How well do first-principles methods describe NbN (Fm-3m)?

C11: measured: 608 GPa (295 K, neutron scattering) | calculated: revPBE+D3 771 GPa; optB86b-vdW 710 GPa; LDA 755.2 GPa; r2SCAN 677.6 GPa; r²SCANh 715 GPa; HSE06+D3 862 GPa; PW91 640.9 GPa; rev-vdW-DF2 706 GPa; PBE+SOC 639.3 GPa; rVV10 626 GPa; HSE06 731 GPa; r²SCAN+D4 719 GPa; WC 685.4 GPa; PBE 648.6 GPa
C12: measured: 134 GPa (295 K, neutron scattering) | calculated: vdW-DF-cx 134.9 GPa; PBEsol 146.2 GPa; HSE06 136 GPa; PW91 142.9 GPa; rVV10 126 GPa; PET-OMat-S (machine-learned potential) 130 GPa; HSE06+D3 127 GPa; PBE 138.6 GPa; BLYP 130 GPa; r2SCAN 149.3 GPa; RPBE 136.3 GPa; r²SCANh 148 GPa; MS2 131 GPa; LDA 148.7 GPa
Cohesive energy: measured: 7.405 eV per atom (NaCl type) | calculated: the RPA on formation and cohesion (on r²SCAN's orbitals) 6.92 eV/atom; r2SCAN 6.72 eV/atom; r²SCAN+rVV10 6.97 eV/atom; RPA, on the r²SCAN structure 6.92 eV/atom